Calculated properties

According to PBEsol, a Vac$_{\mathrm{Ir}}^{×}$ center in tetragonal WIrO$_4$ (No. 109) (24-atom cell, chemical potentials of the pure elements) (remark: doubtful: it includes the strain energy of another functional's geometry) has a formation energy E$_f$ of -1.44 eV. According to PBE, a (10$\bar{1}$0)-oriented rhombohedral MgAl surface (No. 166) (5.3 Å slab) has a D(E) averaged from about 0.2 eV below to about 0.2 eV above E$_F$ of 0.434 states/eV per atom. According to PET-OMat-S (machine-learned potential), monoclinic Hf$_2$VC$_3$ (No. 12) has a K$_0$ of 244 GPa. At the PBE level, a (010)-oriented orthorhombic ordered In$_{0.5}$Al$_{0.5}$N surface (No. 31) (5.9 Å slab) shows a mean nearest-neighbour distance of 1.949 Å, a distance between the top and bottom atomic planes of the slab of 4.691 Å and a minimum nearest-neighbour distance of 1.889 Å. According to SevenNet-l3i5 (machine-learned potential), TaNb2Si9C12 (P31m) has an average volume per atom of 11.3 Å³ per atom. At the HSE06@PBE level, ZrGeO4 (P4/nbm) shows a calculated widest band gap in the vicinity of the Fermi level of 5.723 eV and a calculated gap between the highest occupied and lowest unoccupied levels of 5.723 eV. According to PBE, a (10$\bar{1}$0)-oriented NiAs-type chromium antimonide surface (No. 194) (10.3 Å slab) has a D(E) averaged from about 0.2 eV below to about 0.2 eV above E$_F$ of 0.434 states/eV per atom, a spin polarization near E$_F$ of 44.46 % and a largest single-site spin moment (m$_{max}$) of 3.545 μB. At the PBEsol level, ScInAl2O6 (Cm) shows an average volume per atom of 11.5 Å³ per atom. According to PBE+U, a (110)-oriented chalcopyrite copper gallium selenide surface (No. 122) (6.0 Å slab) has an EA of 4.13 eV. In experiments on CuGaSe2 (I-42d), the electron affinity is 4 eV. According to PBE, a (100)-oriented orthorhombic TaMn surface (No. 65) (11.1 Å slab) has a D(E) averaged from about 0.2 eV below to about 0.2 eV above E$_F$ of 0.804 states/eV per atom, a spin polarization near E$_F$ of -3.80 % and a largest single-site spin moment (m$_{max}$) of 3.473 μB. At the PBEsol level, a (11$\bar{2}$0) slab of LiPd (roughly 10 Å in thickness, outermost Li sites occupied by Cd) shows a mean nearest-neighbour distance of 2.587 Å, a distance between the outermost atomic planes of 8.969 Å and a substituent–host NN distance in the slab of 2.763 Å. At the rSCAN level, a neutral Ba vacancy in tetragonal BaTiO3 (P4mm) (30-atom cell) (remark: doubtful) shows a total spin moment per cell of 2 μB. At the PET-MAD-S 1.6 (machine-learned potential) level, orthorhombic ordered Zr$_{0.5}$Ti$_{0.5}$Si (No. 31) shows a K$_0$ of 132 GPa. According to r2SCAN0, a Cu$_{\mathrm{Mg}}$ center in trigonal ordered Mg$_{0.5}$Zn$_{0.5}$O (No. 156) (1 in every 9 substituted) has a calculated gap between the highest occupied and lowest unoccupied levels of 4.439 eV, a total spin moment per cell of 1 μB and a largest single-site spin moment (m$_{max}$) of 0.825 μB. At the PBEsol level, a (110)-oriented tetragonal CsBrF surface (No. 139) (9.1 Å slab) shows a calculated E$_g$ of 2.65 eV. At the PBE level, As substituting for Ge (next to 1 Co, 6 Ge and 3 Ru) in RuCoNiGe6 (P3m1) (1 in 24) shows an energy of substitution of -0.05 eV. According to EAM (force field), a (111)-oriented cubic TaAg$_3$ surface (No. 221) (4.8 Å slab) has an E$_{surf}$ of 0.85 J m⁻². According to r2SCAN, an In$_{\mathrm{Zn}}$ center (next to 1 Se and 3 Te) in rhombohedral ordered ZnSe$_{0.5}$Te$_{0.5}$ (No. 160) (1 in every 14 substituted) has a cell length a of 4.210 Å, a c of 20.64 Å, an average distance from the dopant site to its 4 nearest neighbors of 2.756 Å and a relative change in volume per atom of 3.064 %. According to LDA, a (010)-oriented monoclinic silver(II,III) oxide surface (No. 14) (9.2 Å slab) has a workfunction of 6.47 eV. According to LDA, a (010)-oriented monoclinic ordered Hf$_{0.5}$Zr$_{0.5}$O$_2$ surface (No. 7) (15.1 Å slab) (remark: doubtful: it includes the strain energy of another functional's geometry) has an E$_{surf}$ of 2.21 J m⁻². According to r2SCAN, rhombohedral ordered PbSe$_{0.8}$Te$_{0.2}$ (No. 166) (remark: doubtful) has an average electron effective mass of 0.14 m_0. At the LDA level, orthorhombic ordered GaHf$_{0.5}$Zr$_{0.5}$P$_2$F (No. 44) (remark: doubtful: it includes the strain energy of another functional's geometry) shows an enthalpy of formation of -1.04 eV atom⁻¹. According to PBEsol, tetragonal SRO (No. 140) has an average volume per atom of 11.9 Å³ per atom. When SrRuO3 (Pnma) is measured, the volume is 12.08 Å³/atom (diffraction). According to HSE06, the (010) surface of Sc4AlInN6 (Cmmm) (20.2 Å film) has an EA of 2.92 eV. At the r2SCAN+rVV10 level, a two-dimensional structure of orthorhombic H$_2$CrO$_2$ (No. 36) (layer number N = 1) (remark: not the ground state) shows an EA of 1.78 eV. At the SCAN level, the (110) surface of rutile SnO2 (P42/mnm) (6.7 Å film) shows an EA of 6.61 eV. In experiments on SnO2 (P42/mnm), the electron affinity is 4.8 eV. At the BLYP level, a (010)-oriented orthorhombic Ti$_2$HfCN$_2$ surface (No. 44) (4.3 Å slab) shows a D(E) averaged from about 0.2 eV below to about 0.2 eV above E$_F$ of 0.451 states/eV per atom. At the vdW-DF-cx level, monoclinic Hf$_2$Zr$_2$TiWN$_6$ (No. 5) shows a calculated E$_g$ of 0.00 eV. At the PBE+D3(BJ) level, a two-dimensional structure of rhombohedral WSSe (No. 160) (2 monolayers) (remark: doubtful) shows an ionization energy of 4.23 eV. According to PBE, As substituting for Si in C54 TiSi2 (Fddd) (under +1% of biaxial strain in the (001) plane, 1 in 24) has an energy of substitution of -0.02 eV. According to revTPSS, a two-dimensional structure of rhombohedral MnBi$_2$Te$_4$ (No. 166) (layer number N = 1) has an EA of 3.98 eV. According to PBE+D3(BJ), a (11$\bar{2}$0)-oriented trigonal copper indium diselenide surface (No. 156) (8.1 Å slab) has an ionization energy of 5.07 eV. In experiments on CuInSe2 (I-42d), the ionisation energy is 5.65 eV (single crystal, (011) face, photoelectron spectroscopy).